Calculated properties

Calculations on the neutral point defect v_As in Sc5As3 (scandium arsenide) (P6_3/mcm) (supercell size: 32 atoms) with r2SCAN meta-GGA yield a density of states within about 0.4 eV of the Fermi level of 0.810 states/eV per atom.
Calculations on Hf2ZrC3 (hafnium zirconium carbide) (P-3m1) with r2SCAN meta-GGA yield a density of states within about 0.4 eV of the Fermi level of 0.131 states/eV per atom.
Calculations on the point defect As_S (site 6 of 6) in TaSn4S6Se4 (P3m1) (substituted fraction x = 1/18) with HSEsol yield a density of states within about 0.4 eV of the Fermi level of 0.224 states/eV per atom.
Calculations on the neutral point defect v_Y in Y3PtPd2In3 intermetallic (P31m) (supercell size: 27 atoms) with r2SCAN+SOC yield a density of states within about 0.4 eV of the Fermi level of 0.607 states/eV per atom.
Calculations on Heusler TaCo2Al with r2SCAN+rVV10 yield a density of states within about 0.4 eV of the Fermi level of 0.218 states/eV per atom, a spin polarisation near the Fermi level of 97.47 % and a largest spin moment on one atom of 1.163 μB. In experiments on it, the ordered moment is 0.75 μB (for Co).
Calculations on CaPd2PAs (I4mm) with AM05 yield a density of states within about 0.4 eV of the Fermi level of 0.401 states/eV per atom.
With r2SCAN meta-GGA, we obtain for Ge substituting for Ga (10-fold site) in BaZn2Ga6 (P4/mmm) (1 in 24) a density of states within about 0.4 eV of the Fermi level of 0.320 states/eV per atom.
With r2SCAN meta-GGA, we obtain for Y substituting for Ta in TaSi2 (P3212) (1 in 9) a density of states within about 0.4 eV of the Fermi level of 0.254 states/eV per atom.